| crystal | space group | system | theory | remark | result | measured |
|---|---|---|---|---|---|---|
| Sr2TiSi2O8 | P4bm | - | GGA-PBE | - | lattice constant a 8.514 Å; lattice constant c 5.108 Å; density 3.654 g/cm³; mean distance to the nearest neighbour 1.797 Å | a = 8.32, c = 5.024 Å (293 K, diffraction) |
| LaLuGeI2 | - | 2D sheet, +1.2% equibiaxial in-plane strain | HSE06@PBE | doubtful | ionization energy 4.72 eV | - |
| PtPdSi | I-4m2 | - | GGA-PBE | - | volume 15.8 Å³/atom | - |
| LiMnC2O6 | R32 | - | GGA-PBE | - | calculated band gap 0.00 eV | - |
| SbNbSe4 | - | 2D sheet, +3% equibiaxial in-plane strain | RPBE | - | calculated band gap 0.00 eV | - |
| TaN | P-62m | (10-10) biaxial strain, ε = +1.5% | r²SCAN | - | density of states within about 0.2 eV of the Fermi level 0.090 states/eV per atom; energy relative to the unstrained cell 10.12 meV/atom; mean in-plane stress, positive in tension 9.470 GPa | - |
| Ti3Mo4 | C2/m | - | GGA-PBEsol | - | calculated band gap 0.00 eV | - |
| Co2CS | Pmn21 | same cell size and shape as Co2CSe | revPBE | - | calculated band gap 0.00 eV | - |
| TaMoN2 | P3m1 | -0.5% strain applied along the [0001] axis | r²SCAN | - | lattice constant a 2.893 Å; lattice constant c 11.48 Å; density 12.18 g/cm³; mean distance to the nearest neighbour 2.184 Å; shortest distance from Mo to its first shell of neighbours 2.142 Å; longest distance from Mo to its first shell of neighbours 2.228 Å | - |
| ε-CoSi | - | - | DFT-LDA | - | longitudinal speed of sound in a polycrystal 7.929 km/s; transverse speed of sound in a polycrystal 4.418 km/s; elastic Debye temperature 672.1 K | Debye temperature 625 K (B20, from elastic constants) |
| BaAl2ZrS6 | I-42m | - | GGA-PBE | - | volume 20.2 Å³/atom | - |
| LiLaTi2O6 | P4/mmm | - | GGA-PBEsol | - | energy of formation -3.13 eV/atom | - |
| CsAlO2 | Fd-3m | - | GGA-PBEsol | - | volume 16.7 Å³/atom | volume 16.60 Å³/atom (diffraction) |
| Li2SnN2 | P-3m1 | +1.5% strain applied along the [0001] axis | HSE06@PBE | - | calculated smallest direct gap 3.252 eV | - |
| δ′-NbN | P63/mmc | - | GGA-PBE | doubtful | mean distance to the nearest neighbour 2.209 Å; lattice constant c 5.553 Å | a = 2.968, c = 5.535 Å (δ', anti-NiAs type, nominal formula, NbNx) |
| cubic SrSnO3 | Pm-3m | pressurized to 4 GPa | r²SCAN | - | calculated band gap 2.47 eV | SrSnO3 (perovskite, Pnma) at ambient pressure: optical gap 4.06 eV |